AlGa3O6 in R3; DFT-LDA (remark: doubtful: it includes the strain energy of another functional's geometry); formation energy: -2.6 eV per atom
GeSb2Te4, sheet, on the lattice of SnSb2Te4; HSE03; IP: 5.1 eV
HfZrSe4, sheet, +2% uniaxial strain along a shortest lattice vector; hybrid DFT (HSE06); theoretical E_g (direct): 1.099 eV
In2Al2S5O in C2, [100] axis strained uniaxially by -1%; DFT (PBEsol); directionally averaged hole effective mass (harmonic mean): 0.513 m₀; energy relative to the unstrained structure: 0.553 meV/atom; uniaxial stress (tension positive): -1.010 GPa
MnNiPI in P3m1; DFT (PBE); net magnetic moment μ: 0.8 μB/atom
27R-SiC, [0001] axis strained uniaxially by +1.5%; DFT (PBEsol); lattice parameter a: 3.074 Å; lattice parameter c: 69.02 Å; volumetric mass density: 3.182 g/cm3; average nearest-neighbour interatomic distance: 1.888 Å; smallest first-neighbour distance of carbon: 1.887 Å; distance from C to its farthest first-shell neighbor: 1.915 Å [measured: unstrained SiC (27R, R3m): a = 3.08, c = 68 Å, density = 3.21 g/cm³]
Hf2ZrNbSi4 in Pmm2; PET-MAD-S 1.6 (machine-learned potential); frequency of the lowest Γ-point optical mode (negative values denote imaginary frequencies): -48.55 1/cm
ilmenite-type MgTiO3; MACE-MPA-0 (machine-learned potential); single-crystal elastic constant C44: 72.83 GPa
YPtSn2 in P4/mmm; DFT (PBEsol); volumetric mass density: 10.21 g/cm3; average nearest-neighbour interatomic distance: 3.092 Å; lattice parameter a: 4.439 Å; lattice parameter c: 4.305 Å; average nearest-neighbor distance at the 12-coordinate Y site: 3.107 Å
K2TaNbO6 in R3m, +1.5% biaxial strain in the (0001) plane; DFT (r2SCAN); theoretical E_g (direct): 2.798 eV
ZrTa3C4 in Pmm2; PET-OMat-S (machine-learned potential) (remark: without LO-TO splitting); highest optical phonon frequency at Γ: 629 1/cm
ZrTiN2 in P4/mmm; DFT (PBE); density of electronic states g(E) within roughly 0.4 eV on either side of the Fermi level: 0.402 states/eV per atom
HfSnSe4 in P-3m1; r2SCAN+D3(BJ)-ATM (remark: doubtful: it includes the strain energy of another functional's geometry); formation energy: -1.0 eV per atom
Li8GeO6 in R-3; SevenNet-l3i5 (machine-learned potential); frequency of the lowest Γ-point optical mode (negative values denote imaginary frequencies): 191.3 1/cm
B3SbP2 in Cc; PBE0@PBE; theoretical E_g (direct): 2.632 eV
bcc Co; DFT (PBE); average volume per atom: 11 A^3/atom [measured: Co (Fm-3m): volume = 11.13 Å³/atom (291 K, diffraction)]